{"formula": "barium palladium arsenide (BaPdAs)", "sg": "P-6m2", "xc": "r²SCAN", "unscreened plasma frequency [eV]": 4.3, "vF,rms [×10⁶ m/s]": 0.63, "N_↑(EF) + N_↓(EF) [per eV per atom]": 0.47, "total e–ph coupling constant": 0.49, "transport electron-phonon coupling constant": 0.50, "median phonon energy weighted by α_tr²F(ω)/ω [meV]": 9.7}
{"formula": "strontium aluminum oxide (SrAl12O19)", "sg": "P63mc", "case": "T = 600 K", "xc": "r²SCAN", "ω at 50% κph accumulation [cm^-1]": 118, "ω at 90% κph accumulation [cm^-1]": 408}
{"formula": "silver nickel iron fluoride (AgNiFeF6)", "sg": "P-31c", "xc": "r2SCAN+U and HSE06", "wavenumber of the most intense infrared band [cm^-1]": 376, "integrated intensity of the strongest infrared absorption band [km/mol]": 1135, "total integrated IR intensity [km/mol]": 2219, "highest infrared-active longitudinal optical mode frequency [cm^-1]": 546}
{"formula": "calcium zinc oxide (Ca3ZnO4)", "sg": "P4/mmm", "xc": "r²SCAN", "K [GPa]": 123}
{"formula": "As2CeMnO8", "sg": "I-4m2", "xc": "r2SCAN+U", "remark": "without LO-TO splitting", "highest-frequency Γ mode without LO–TO splitting [cm^-1]": 901}
{"formula": "AlO4P", "sg": "C2", "xc": "HSE06", "ε_inf": 2.00, "refractive index": 1.41, "birefringence Δn": 0.008, "sub-bandgap reflectance": 0.029, "clamped-ion polarisability [Å³ per formula unit]": 5.77, "observed": "AlO4P (P3221): electronic permittivity 2.35 (along c, optical value quoted from Weber's handbook); AlO4P (berlinite, P3121): refractive index 1.524 (at 589 nm)"}
{"formula": "InSnSbSe", "sg": "R3m", "xc": "HSE06+SOC", "thermopower of the undoped material at 300 K assuming DOS-proportional scattering [μV/K]": -92, "thermopower of the undoped material at 600 K assuming DOS-proportional scattering [μV/K]": -70, "thermopower of the undoped material at 900 K assuming DOS-proportional scattering [μV/K]": -56}
{"formula": "intermetallic DyAg2In", "sg": "Fm-3m", "xc": "r²SCAN", "Dy-projected mean phonon frequency [cm^-1]": 100, "Ag-projected mean phonon frequency [cm^-1]": 86, "In-projected mean phonon frequency [cm^-1]": 102}
{"formula": "BNiSe3", "sg": "C2/m", "xc": "r2SCAN+rVV10", "averaged Ni self-IFC [N/m]": 231, "averaged B self-IFC [N/m]": 243, "averaged Se self-IFC [N/m]": 162}
{"formula": "barium yttrium rhodium oxide (Ba3YRhO6)", "sg": "R-3c", "case": "mobile holes (h⁺)", "xc": "HSE06+SOC", "remark": "The holes are so heavy that they may hop rather than move in bands, which the calculation assumes", "thermopower at 600 K for a doping level of 1e+18 cm⁻³ [μV/K]": 806, "thermopower at 600 K for a doping level of 1e+19 cm⁻³ [μV/K]": 608, "thermopower at 600 K for a doping level of 1e+20 cm⁻³ [μV/K]": 410, "thermopower at 600 K for a doping level of 1e+21 cm⁻³ [μV/K]": 214}
{"formula": "silver copper vanadium telluride (Ag2CuVTe4)", "sg": "P-42m", "xc": "r2SCAN and r2SCAN+rVV10", "total (electronic + ionic) dielectric constant": 10.0}
{"formula": "La2O11Te4", "sg": "C2/c", "case": "mobile holes (h⁺)", "xc": "r2SCAN+SOC", "thermopower at 600 K for a doping level of 1e+18 cm⁻³ [μV/K]": 671, "thermopower at 600 K for a doping level of 1e+19 cm⁻³ [μV/K]": 473, "thermopower at 600 K for a doping level of 1e+20 cm⁻³ [μV/K]": 278, "thermopower at 600 K for a doping level of 1e+21 cm⁻³ [μV/K]": 110}
{"formula": "AgLa3S7Si", "sg": "P63", "case": "mobile holes (h⁺)", "xc": "r2SCAN+SOC", "thermopower at 300 K for a doping level of 1e+18 cm⁻³ [μV/K]": 621, "thermopower at 300 K for a doping level of 1e+19 cm⁻³ [μV/K]": 424, "thermopower at 300 K for a doping level of 1e+20 cm⁻³ [μV/K]": 238, "thermopower at 300 K for a doping level of 1e+21 cm⁻³ [μV/K]": 81}
{"formula": "dysprosium indium carbide (Dy3InC)", "sg": "Pm-3m", "xc": "HSE06", "undoped electrical conductivity over relaxation time at 300 K [×10¹⁸ per Ω m s]": 14, "undoped electrical conductivity over relaxation time at 600 K [×10¹⁸ per Ω m s]": 17, "undoped electrical conductivity over relaxation time at 900 K [×10¹⁸ per Ω m s]": 21}
{"formula": "BaSrMnS3", "sg": "Pnma", "case": "at 600 K", "xc": "r2SCAN+rVV10", "ω at 50% κph accumulation [cm^-1]": 42, "ω at 90% κph accumulation [cm^-1]": 110}
{"formula": "B-type Dy2O3", "xc": "r²SCAN", "thermal expansion coefficient along the a axis at 300 K [ppm/K]": 6.4, "thermal expansion coefficient along the b axis at 300 K [ppm/K]": 10.1, "lattice thermal expansion coefficient (1/c)(dc/dT) at 300 K [ppm/K]": 7.5, "observed": "Dy2O3 (Ia-3): linear thermal expansion coefficient 8.3 10⁻⁶/K (300 to 1113 K), linear thermal expansion coefficient 7.74 10⁻⁶/K"}